| crystal | symmetry | system | method | remark | result | lab value |
|---|---|---|---|---|---|---|
| ZrAgZnC2 | #119 | -2.4% biaxial strain in the (001) plane, other dimensions held | PET-OMAD-S (machine-learned potential) | - | lowest ω_opt(Γ) (< 0 if imaginary) 60.53 cm^-1 | - |
| TiTaGeSi3 | #5 | at 6 GPa | MS2 | - | calculated Eg 0.00 eV | - |
| Sn6SSe2Te3 | C2/m | - | PET-OMAD-S (machine-learned potential) | - | formation energy -0.36 eV/atom | - |
| Au2PdSn3 | #164 | - | r2SCAN+SOC | doubtful: it includes the strain energy of another functional's geometry | formation energy -0.26 eV/atom | - |
| Al4NPAs2 | #8 | - | GFN1-xTB (tight binding) | - | GH 28.12 GPa; Hill Young's modulus EH 73.97 GPa; ν (Hill average) 0.315; empirically estimated Vickers hardness 4.246 GPa; longitudinal wave velocity of the polycrystalline aggregate 5.618 km/s; polycrystalline transverse sound velocity 2.917 km/s | - |
| Hf2ZrTiO8 | P-42m | -4.5% biaxial strain in the (001) plane, other dimensions held | DFT-PBE | - | electron band mass 2.16 m0 | - |
| Zr4Mo2CN | #164 | - | DFT-PBE | - | lattice constant a 3.187 Å; c lattice constant 14.77 Å; calculated density 7.452 g/cm³; ⟨dNN⟩ 2.454 Å | - |
| InAlO3 | R32 | - | DFT (r2SCAN) | - | formation energy -2.48 eV/atom | - |
| RbInS2 | #194 | - | MACE-MPA-0 (machine-learned potential) | - | mean atomic volume 25.9 A^3/atom | RbInS2 (C2/c): volume = 29.33 Å³/atom (diffraction) |
| w-BN | #186 | +1.5% uniaxial strain along [11-20] | MACE-MPA-0 (machine-learned potential) | - | energy relative to the unstrained structure 3.179 meV per atom; uniaxial stress (tension positive) 11.39 GPa | - |
| Ni2Al5 | R-3m | +1.6% biaxial strain in the (0001) plane | DFT-PBEsol | - | mean atomic volume 14.2 A^3/atom | - |
| PtPdGe2 | #26 | +1% uniaxial strain along [001] | DFT-PBE | - | density of states N(E) averaged over approximately EF ± 0.2 eV 0.274 states/eV per atom | - |